Simulation summary

the (11-20) WSiC2 surface (space group No. 160) (9.3 Å slab) was studied in WC, where its work function equals 4.6 eV.
HfTaC2 (space group P4/mmm) was studied in PET-OMAD-S (machine-learned potential), where its VRH shear modulus G equals 168.0 GPa, its polycrystalline Young's modulus (Hill) equals 416.8 GPa, its elastic constant C11 equals 476.6 GPa, its elastic constant C12 equals 224.4 GPa, its elastic constant C13 equals 95.38 GPa and its elastic constant C33 equals 624.6 GPa. In experiments on HfTaC2 (alloy, Fm-3m), the Young's modulus is 523.8 GPa.
Within GGA-PBEsol, ordered Rb0.5K0.5Sn4P3O12 (space group No. 146) (remark: doubtful: the result may have an error that comes from the set-up or the analysis) is found to have an effective mass of electrons of 3.66 m_e.
Nb4N3 (space group No. 69) was studied in PW91, where its D(E) averaged from about 0.4 eV below to about 0.4 eV above E_F equals 0.385 states/eV per atom.
The (110) surface of Hf3TiC2N2 (space group P4mm) (4.5 Å film) was studied in vdW-DF-C09, where its D(E) averaged from about 0.2 eV below to about 0.2 eV above E_F equals 0.310 states/eV per atom.
ordered AlP0.5As0.5 (space group No. 160) ((0001) biaxial strain ε = -1.2% (a {111} plane of the underlying cubic structure)) was studied in HSEsol, where its calculated maximum bandgap in the neighbourhood of the Fermi energy equals 1.847 eV and its calculated highest occupied to lowest unoccupied eigenvalue gap equals 1.847 eV.
Within HSE, the neutral H interstitial (H_i) in Ti2SnO6 (space group No. 5) (cell size N_atoms = 36) is found to have a calculated maximum bandgap in the neighbourhood of the Fermi energy of 2.881 eV, a calculated highest occupied to lowest unoccupied eigenvalue gap of 1.605 eV, a net spin magnetic moment per cell of 1 μ_B and a largest single-site spin moment (m_max) of 0.130 μ_B.
Within MACE-MPA-0 (machine-learned potential), MnTiAsSb (space group P3m1) is found to have an average volume per atom of 19 Å³ per atom.